DFT results

| crystal | symmetry | system | theory | remark | result | measured |
|---|---|---|---|---|---|---|
| trigonal Na2PbMnP2O8 | P-3m1 | - | HSE06 | - | largest local magnetic moment (spin contribution) 4.611 μB | - |
| orthorhombic MgMnO3 | Cmcm | - | PBEsol | not the ground state | largest local magnetic moment (spin contribution) 2.509 μB | MgMnO3 (R-3): ordered moment 2.527 μB (for Mn, 3 K, powder neutron diffraction) |
| hexagonal LaCmBr3Cl3 | P-6 | under uniaxial strain of +3% in the [11-20] direction, other dimensions fixed | PBEsol | - | largest local magnetic moment (spin contribution) 6.731 μB; energy difference ΔE with respect to the unstrained lattice 3.034 meV/atom; uniaxial normal stress (compression negative) 1.288 GPa | - |
| monoclinic V2OF5 | C2 | - | HSE06 | - | largest local magnetic moment (spin contribution) 1.557 μB | - |